Simulation summary

Au2Ag3Zn6 [C2/m] / DFT (PBEsol) / atomic volume 16.1 Å³/atom
marcasite iron disulfide [Pnnm] / DFT (r2SCAN) / atomic volume 13.5 Å³/atom; vs expt.: volume 13.61 Å³/atom (diffraction)
La3RhZn3Ge2 [P-62m] / PET-MAD-S 1.6 (machine-learned potential) / atomic volume 21.7 Å³/atom
barium tellurate (BaTeO$_4$) [P2$_1$/c] / hybrid DFT (HSE06) / atomic volume 17.1 Å³/atom; vs expt.: volume 16.71 Å³/atom (295 K, diffraction)
TaVMoC$_2$ [R3m] / DFT (PBEsol) / atomic volume 11.2 Å³/atom
SrPd2Au4 [I4/mmm] / DFT (r2SCAN) / atomic volume 19.2 Å³/atom
BiYO$_3$ [Pna2$_1$] / MACE-MPA-0 (machine-learned potential) / atomic volume 15.9 Å³/atom
Fr2ThI6 [P-3m1] / GAM / atomic volume 53.3 Å³/atom
rutile-type tungsten dioxide / DFT (r2SCAN) / atomic volume 11.1 Å³/atom; vs expt.: WO2 (P21/c): volume 11.09 Å³/atom (diffraction)
Cd4As7P [P1] / hybrid DFT (HSE06) / atomic volume 27.0 Å³/atom
Sr$_2$TiSnO$_6$ [Fm$\bar{3}$m] / DFT (PBEsol) / atomic volume 12.6 Å³/atom
Pt$_3$Ag$_5$ [P4/mmm] / DFT (r2SCAN) / atomic volume 16.4 Å³/atom
Mg$_2$RuH$_6$ [Fm$\bar{3}$m] / hybrid DFT (HSE06) / atomic volume 7.9 Å³/atom
Fe$_2$Co$_4$NiPd$_3$ [P1] / EAM (force field) / atomic volume 12.5 Å³/atom
SrTiSn$_3$ [P6$_3$/mmc] / DFT (r2SCAN) / atomic volume 26.5 Å³/atom
ScFe$_6$Ge$_4$ [R$\bar{3}$m] / PET-OMat-S (machine-learned potential) (remark: not the ground state) / atomic volume 13.5 Å³/atom
Sr2Ta2O7 [Cmcm] / SevenNet-l3i5 (machine-learned potential) / atomic volume 14.4 Å³/atom; vs expt.: Sr2Ta2O7 (Cmc21): volume 13.84 Å³/atom (diffraction)
PtPd$_3$Ni$_4$ [I4/mmm] / PET-OMat-S (machine-learned potential) / atomic volume 13.2 Å³/atom
gallium monoxide (GaO) [Imm2] / DFT (PBEsol) / atomic volume 15.3 Å³/atom
Zr$_4$Ir$_4$SiGe$_3$ [Pm] / SevenNet-0 (machine-learned potential) / atomic volume 17.0 Å³/atom
MgAu2Al [I4/mmm] / PET-MAD-S 1.6 (machine-learned potential) (remark: doubtful) / atomic volume 16.6 Å³/atom
Mg$_4$ZnCd$_5$Se$_8$Te$_2$ [Cm] / DFT (PBEsol) / atomic volume 28.1 Å³/atom
Sr$_2$Ca$_2$SnPb$_3$Te$_8$ [C2/m] / PET-OMAD-S (machine-learned potential) / atomic volume 33.7 Å³/atom
SrAuAg [P$\bar{6}$m2] / DFT (r2SCAN) / atomic volume 25.9 Å³/atom